PBE+U predicts that Ga$_2$Ni$_2$O$_5$ (space group P6$_3$/mmc, hexagonal) has an a-axis length of 3.224 Å and a c-axis lattice parameter of 22.22 Å.

PBE predicts that Ni5AgIn6 (space group Pmmm) has an a-axis length of 4.427 Å, a b lattice parameter of 5.480 Å, a c-axis lattice parameter of 9.172 Å, a density of 8.135 g/cm^3, a mean distance to the closest neighbouring atom of 2.651 Å and a distance from nickel to the closest atom in its first coordination shell of 2.601 Å.

PBE gives LuLaO$_3$ (space group P3m1, trigonal) (+1.5% (0001) biaxial strain) an a-axis length of 3.842 Å, a c-axis lattice parameter of 17.62 Å, a density of 8.001 g/cm^3, a mean distance to the closest neighbouring atom of 2.336 Å, a distance from oxygen to the closest atom in its first coordination shell of 2.168 Å and a maximum first-shell bond length around oxygen of 3.140 Å.

PBEsol predicts that InCd (space group Pmmn, orthorhombic) has an a-axis length of 3.220 Å, a b lattice parameter of 4.410 Å, a c-axis lattice parameter of 6.466 Å, a density of 8.219 g/cm^3, a mean distance to the closest neighbouring atom of 3.115 Å and a distance from indium to the closest atom in its first coordination shell of 3.121 Å.

PBE gives Tb3IrNi2Ga8 (space group Immm) an a-axis length of 4.159 Å, a b lattice parameter of 9.846 Å and a c-axis lattice parameter of 12.07 Å.

PBE gives Mn$_4$Ca$_4$P$_3$ (space group Cmcm, orthorhombic) an a-axis length of 4.036 Å, a b lattice parameter of 10.80 Å and a c-axis lattice parameter of 19.25 Å.

PBE predicts that ordered YTa$_{0.5}$Nb$_{0.5}$O$_4$ (space group P2, monoclinic) (under uniaxial strain of +3% in the [010] direction) has an a-axis length of 5.114 Å, a b lattice parameter of 5.673 Å, a c-axis lattice parameter of 5.300 Å, a density of 6.290 g/cm^3, a mean distance to the closest neighbouring atom of 1.983 Å and a distance from niobium to the closest atom in its first coordination shell of 1.866 Å.

PBE predicts that Co$_3$La$_2$ (space group Cmce, orthorhombic) (under uniaxial strain of +3% in the [100] direction) has an a-axis length of 4.912 Å, a b lattice parameter of 10.41 Å, a c-axis lattice parameter of 7.514 Å, a density of 7.856 g/cm^3, a mean distance to the closest neighbouring atom of 2.616 Å and a distance from cobalt to the closest atom in its first coordination shell of 2.440 Å. When Co3La2 (Cmce) is measured, a = 4.853, b = 10.35, c = 7.801 Å (on the paper's own axes).

rev-vdW-DF2 predicts that MoVCl$_4$ (space group P2/m, monoclinic) has an a-axis length of 5.551 Å, a b lattice parameter of 3.290 Å, a c-axis lattice parameter of 6.267 Å, a density of 4.189 g/cm^3, a mean distance to the closest neighbouring atom of 2.447 Å and an angle β between the conventional lattice vectors a and c of 91.24 degrees.

PBE+U gives CaCrFeO4 (space group Pmmn) an a-axis length of 5.997 Å, a b lattice parameter of 11.16 Å and a c-axis lattice parameter of 5.169 Å.

PBEsol gives Ag (space group Fm-3m) (at 1.5 GPa) an a-axis length of 4.035 Å, a density of 10.91 g/cm^3, a mean distance to the closest neighbouring atom of 2.853 Å, a distance from silver to the closest atom in its first coordination shell of 2.853 Å, a maximum first-shell bond length around silver of 2.853 Å and a relative volume change of -1.210 %. In experiments on Ag (Fm-3m) at ambient pressure, the density is 10.5 g/cm³ (pure). In experiments on Ag (fcc, Fm-3m), a = 4.09 Å (in calcined multiphase oxide composite powder, XRD Rietveld refinement).

r2SCAN gives NiCoRuSi$_6$ (space group I4mm, tetragonal) an a-axis length of 3.773 Å, a c-axis lattice parameter of 16.89 Å, a density of 5.349 g/cm^3, a mean distance to the closest neighbouring atom of 2.319 Å, a distance from cobalt to the closest atom in its first coordination shell of 2.285 Å and a maximum first-shell bond length around cobalt of 2.313 Å.

PBEsol predicts that ordered MnSe$_{0.5}$Te$_{0.5}$ (space group C222, orthorhombic) has an a-axis length of 5.798 Å, a b lattice parameter of 5.971 Å, a c-axis lattice parameter of 5.920 Å, a density of 5.128 g/cm^3, a mean distance to the closest neighbouring atom of 2.511 Å and a distance from tellurium to the closest atom in its first coordination shell of 2.648 Å.

PBEsol predicts that CdSnPbBr6 (space group P312) (at 8 GPa) has an a-axis length of 6.740 Å, a c-axis lattice parameter of 6.223 Å, a density of 6.225 g/cm^3, a mean distance to the closest neighbouring atom of 2.687 Å and an average of the 6 shortest interatomic distances from the Cd site of 2.640 Å.

r2SCAN predicts that AlGa$_5$Sb$_6$ (space group P3m1, trigonal) (-1.5% (11-20) biaxial strain) has an a-axis length of 4.308 Å, a c-axis lattice parameter of 20.90 Å, a density of 5.404 g/cm^3, a mean distance to the closest neighbouring atom of 2.627 Å, a distance from gallium to the closest atom in its first coordination shell of 2.623 Å and a maximum first-shell bond length around gallium of 2.652 Å.

PBEsol gives NiFeB$_2$ (space group Amm2, orthorhombic) (+0.5% (001) biaxial strain) an a-axis length of 3.005 Å, a b lattice parameter of 2.870 Å, a c-axis lattice parameter of 7.245 Å, a density of 7.238 g/cm^3, a mean distance to the closest neighbouring atom of 1.950 Å and a distance from iron to the closest atom in its first coordination shell of 2.083 Å.